DFT results

According to DFT-LDA, Zn3CdS3Se [Amm2] has a Debye temperature (elastic) of 296.8 K.
According to PBE+rVV10L, gold [Fm-3m] has an elastic stiffness coefficient c$_{44}$ of 30.97 GPa. Experiment gives it a C44 of 42 GPa (fcc, 298 K).
According to DFT (PBE), a nanosheet of platinum diselenide (ε$_{biax}$ = +1% in plane) has a valence band maximum below the vacuum level of 5.71 eV.
According to DFT (PBE), AlGaP2 [R3m] has a mass density of 3.156 g cm⁻³, a nearest-neighbor distance averaged over all atoms of 2.383 Å, a lattice constant a of 3.894 Å, a c-axis length of 19.07 Å and a mean bond length between the P site and its 4 nearest neighbours of 2.384 Å.
At the HSE06@PBE level, GaP [R-3m] (+1.5% biaxial strain in the (0001) plane, other dimensions held) shows a calculated direct band gap of 1.805 eV. When unstrained GaP (phase not stated) is measured, the smallest direct gap is 2.76 eV (first direct optical transition).
At the MACE-MPA-0 (machine-learned potential) level, LiNiAl$_{2}$ [Fm-3m] (under 8 GPa) (remark: without LO-TO splitting) shows a highest-frequency Γ mode without LO–TO splitting of 526 cm^-1.
According to DFT (PBE), InBN2 [R-3m] has a cell volume per atom of 9.1 A^3/atom.
At the DFT (PBE) level, cubic elpasolite Rb$_{2}$KCrF$_{6}$ shows an isotropic shear modulus μ (Hill approximation) of 15.52 GPa, a Young's modulus (Voigt–Reuss–Hill average) of 40.68 GPa, an elastic stiffness coefficient c$_{11}$ of 77.72 GPa, an elastic stiffness coefficient c$_{12}$ of 14.81 GPa, an elastic stiffness coefficient c$_{44}$ of 9.26 GPa and a largest on-site spin moment of 2.808 Bohr magnetons.
At the DFT (PBEsol) level, Hf$_{2}$TiO$_{6}$ [I4/mmm] (under 8 GPa) shows a cell volume per atom of 9.9 A^3/atom.
According to MEAM (force field), MnFeCo4Ni2 [P3m1] (-2% biaxial strain in the (0001) plane) has an energy relative to the unstrained structure of 10.57 meV/atom and a mean in-plane stress σ$_{∥}$ (positive = tensile) of -7.856 GPa.
According to DFT (PBE), a nanosheet of PbSb$_{2}$Te$_{4}$ has a valence band maximum below the vacuum level of 5.15 eV.
At the DFT (PBE) level, Pt$_{2}$Ga$_{3}$ [P-3m1] shows an electronic DOS in a window of about ±0.2 eV centered on the Fermi energy of 0.228 states/eV per atom.
At the PBE0@PBE level, realgar (arsenic monosulfide) [P2$_{1}$/c] (+1.8% [010]/[001] shear strain) shows a calculated direct band gap of 3.190 eV.
At the r2SCAN meta-GGA level, Cr$_{2}$GeO$_{4}$F$_{2}$ [Pnma] (at the lattice parameters of V$_{2}$GeO$_{4}$F$_{2}$) shows an average electron effective mass of 1.46 mₑ.
According to DFT (PBEsol), Ta$_{3}$Nb$_{3}$Sn$_{2}$ [Pmm2] has a mass density of 12.09 g cm⁻³, a nearest-neighbor distance averaged over all atoms of 2.667 Å, a lattice constant a of 5.201 Å, a lattice parameter b of 5.321 Å, a c-axis length of 5.257 Å and a mean bond length between the Sn site and its 12 nearest neighbours of 2.940 Å.
According to PET-OMat-S+D3(BJ) (machine-learned potential), wurtzite copper(I) chloride [P6$_{3}$mc] (uniaxially strained by -2% along [1-100]) (remark: without LO-TO splitting) has a highest-frequency Γ mode without LO–TO splitting of 278 cm^-1. In the lab, unstrained CuCl (F-43m) shows a highest zone-centre phonon of 173 cm⁻¹ (single crystal, 80 K, Raman).
According to GW (G0W0 from PBE), lithium hydroxide [P4/nmm] (uniaxially strained by +1.5% along [100]) has a calculated energy band gap of 7.45 eV.
According to HSE06@PBE, Ga$_{5}$AsSb$_{4}$ [I-4] has a calculated energy band gap of 0.75 eV. In the lab, GaAs0.2Sb0.8 (alloy, F-43m) shows a band gap of 0.68 eV (polycrystal, 300 K, optical).
According to DFT (PBEsol), HfO2 [P6222] has a cell volume per atom of 24.3 A^3/atom. When HfO2 (P21/c) is measured, the volume is 11.53 Å³/atom (diffraction).
At the PW91 level, SnSi$_{2}$O$_{6}$ [C222] (biaxial ε$_{∥}$ = -1.5%, (100) plane) shows a calculated energy band gap of 3.28 eV.
At the LAK level, a nanosheet of ScSbSTe$_{2}$ shows a heat of formation of -0.85 eV/atom.
According to DFT (PBEsol), NaLi$_{3}$H$_{4}$ [Pmmm] (biaxial ε$_{∥}$ = +0.75%, (100) plane) has a cell volume per atom of 9.6 A^3/atom.
According to DFT (PBEsol), NiSi$_{3}$P$_{4}$ [I-42m] (biaxial ε$_{∥}$ = -0.75%, (110) plane) has a strain along the (110) plane normal of 0.505 %.
At the PET-OMat-S (machine-learned potential) level, MgCdTe$_{2}$ [R3m] (biaxial ε$_{∥}$ = -1%, (0001) plane) shows a cell volume per atom of 35.0 A^3/atom.